First-principles data

Q: What does DFT (r2SCAN) give for K3YF6 (space group P21/c)?
A: The r2SCAN electronic dielectric constant is 1.95.

Task: estimate the DFT (r2SCAN) result for orthorhombic GeS.
Answer: r2SCAN electronic dielectric constant 10.31
As measured, GeS (Pnma) has an electronic permittivity of 14.8 (along c).

Q: What does DFT (r2SCAN) give for MgZn2Te3 (space group Cc)?
A: The r2SCAN electronic dielectric constant is 6.72.

Q: What does DFT (r2SCAN) give for ordered Sr0.5Ca0.5O2 (space group C2/m)?
A: The r2SCAN electronic dielectric constant is 3.17.

Q: What does DFT (r2SCAN) give for ordered AgAlSe0.5S1.5 (space group C2)?
A: The r2SCAN electronic dielectric constant is 5.51.

Task: estimate the DFT (r2SCAN) result for BiKO2 (space group C2/c).
Answer: r2SCAN electronic dielectric constant 3.94

Q: What does DFT (r2SCAN) give for GaCdAgTe3 (space group C2221)?
A: The r2SCAN electronic dielectric constant is 9.05.

Task: estimate the DFT (r2SCAN) result for Al3AgAs2Te2 (space group P-4m2).
Answer: r2SCAN electronic dielectric constant 8.01

Q: What does DFT (r2SCAN) give for TiK2Si3O9 (space group R3)?
A: The r2SCAN electronic dielectric constant is 2.81.

Task: estimate the DFT (r2SCAN) result for ordered Mg0.5Zn0.5SiAs2 (space group I-4).
Answer: r2SCAN electronic dielectric constant 9.89

Task: estimate the DFT (r2SCAN) result for X1-La2SiO5.
Answer: r2SCAN electronic dielectric constant 3.63

Task: estimate the DFT (r2SCAN) result for AgAsO3 (space group R-3).
Answer: r2SCAN electronic dielectric constant 4.45

Q: What does DFT (r2SCAN) give for Y2TeSe2 (space group Pnma)?
A: The r2SCAN electronic dielectric constant is 9.35.

Q: What does DFT (r2SCAN) give for LaSbS3 (space group P212121)?
A: The r2SCAN electronic dielectric constant is 8.47.

Task: estimate the DFT (r2SCAN) result for CdSiN2 (space group Pna21).
Answer: r2SCAN electronic dielectric constant 5.25

Task: estimate the DFT (r2SCAN) result for Pd2BaS4 (space group P21/m).
Answer: r2SCAN electronic dielectric constant 9.17

Q: What does DFT (r2SCAN) give for Cd2HgTe2Se (space group Cmc21)?
A: The r2SCAN electronic dielectric constant is 8.49.

Q: What does DFT (r2SCAN) give for SrGeO3 (space group Pm-3m)?
A: The r2SCAN electronic dielectric constant is 4.28.

Q: What does DFT (r2SCAN) give for Al2CuAgS4 (space group I-42m)?
A: The r2SCAN electronic dielectric constant is 5.67.

Q: What does DFT (r2SCAN) give for Ga2MgTe2Se2 (space group C2)?
A: The r2SCAN electronic dielectric constant is 6.87.

Q: What does DFT (r2SCAN) give for CuKO2 (space group Cmcm)?
A: The r2SCAN electronic dielectric constant is 3.68.

Q: What does DFT (r2SCAN) give for ZrAg2TeO6 (space group R-3)?
A: The r2SCAN electronic dielectric constant is 4.78.

Q: What does DFT (r2SCAN) give for ordered Sr0.25Ca0.75O (space group Cmmm)?
A: The r2SCAN electronic dielectric constant is 3.53.

Q: What does DFT (r2SCAN) give for perovskite GaHoO3?
A: The r2SCAN electronic dielectric constant is 4.18.